First-principles data

Formula & Space group & Case & observed & Theory & Remark & Result \\
\hline
SiH & P-3m1 & - & - & LDA & - & lowest zone-center optical phonon frequency (negative if imaginary) 379.2 cm-1 \\
Zr3Hf4N7 & R-3m & - & - & PET-OMAD-S (machine-learned potential) & - & lowest zone-center optical phonon frequency (negative if imaginary) 67.09 cm-1 \\
CuPt-ordered Ga2AsSb & - & - & - & PBE & - & lowest zone-center optical phonon frequency (negative if imaginary) 49.40 cm-1 \\
platinum silicide (PtSi) & P213 & - & - & PBE & - & lowest zone-center optical phonon frequency (negative if imaginary) 51.54 cm-1 \\
tantalum monocarbide (TaC) & P63/mmc & - & - & rev-vdW-DF2 & - & lowest zone-center optical phonon frequency (negative if imaginary) 172.0 cm-1 \\
OsMg2H6 & Fm-3m & under biaxial strain of +2% in the (111) plane & - & SevenNet-0 (machine-learned potential) & - & lowest zone-center optical phonon frequency (negative if imaginary) 109.2 cm-1 \\
SbNbS4 & P-6m2 & under biaxial strain of -1% in the (0001) plane & - & PBE+D3(BJ) & - & lowest zone-center optical phonon frequency (negative if imaginary) 22.54 cm-1 \\
GeZrO4 & P-4m2 & - & - & SevenNet-0 (machine-learned potential) & - & lowest zone-center optical phonon frequency (negative if imaginary) -140.0 cm-1 \\
MoAl3 & I4/mmm & - & - & EAM (force field) & doubtful: it relaxed to a cell whose proportions differ from the given one's by over 8% & lowest zone-center optical phonon frequency (negative if imaginary) 136.4 cm-1 \\
WMoN2 & P-3m1 & - & - & PET-OMAD-S (machine-learned potential) & - & lowest zone-center optical phonon frequency (negative if imaginary) 153.3 cm-1 \\
lanthana (La2O3) & P6/mmm & under biaxial strain of -1% in the (0001) plane & unstrained La2O3 (P-3m1): electronic permittivity 4 (refractive index squared), refractive index 1.89 (at 2000 nm) & PBEsol & - & lowest zone-center optical phonon frequency (negative if imaginary) 77.97 cm-1; average high-frequency dielectric constant 3.748; long-wavelength refractive index n_∞ averaged over polarisation directions 1.936 \\
C15 YIr2 & Fd-3m & - & - & r²SCAN & - & lowest zone-center optical phonon frequency (negative if imaginary) 55.53 cm-1 \\
spinel magnesium indium oxide & - & - & - & PET-OMat-S (machine-learned potential) & - & lowest zone-center optical phonon frequency (negative if imaginary) 80.93 cm-1 \\
MoSTe & R3m & - & - & r²SCAN+rVV10 & - & lowest zone-center optical phonon frequency (negative if imaginary) 163.3 cm-1 \\
trigonal antimony triiodide & - & - & electronic permittivity 4.4 (along c), refractive index 2.78 (at 589 nm, 298 K), size of the birefringence 0.46 (single crystal, at 700 nm, 295 K, uniaxial negative) & PBE+D3(BJ) & - & lowest zone-center optical phonon frequency (negative if imaginary) 36.09 cm-1; average high-frequency dielectric constant 7.598; long-wavelength refractive index n_∞ averaged over polarisation directions 2.756; extraordinary minus ordinary refractive index -0.337 \\
Zn2STe & P63mc & - & - & Stillinger-Weber (force field) & - & lowest zone-center optical phonon frequency (negative if imaginary) 48.08 cm-1 \\